DFT results

Compound & Symmetry & System & Theory & Remark & Magnetic moment per atom [μB per atom] & expt. \\
\hline
Heusler Co₂FeSi & - & - & DFT-HSE06 & - & 1.50 & saturation moment per atom 1.5 μB (Heusler L2_1, low temperature magnetometry) \\
MgCr₃VSe₈ & R3m, no. 160 & - & DFT-r2SCAN & - & 0.69 & - \\
WV₃O₈ & Immm, no. 71 & - & DFT-HSE06 & - & 0.42 & - \\
Ru₅Rh₃ & Im-3m, no. 229 & at the lattice parameters of Ru₅Co₃ & AM05 & doubtful & 0.00 & - \\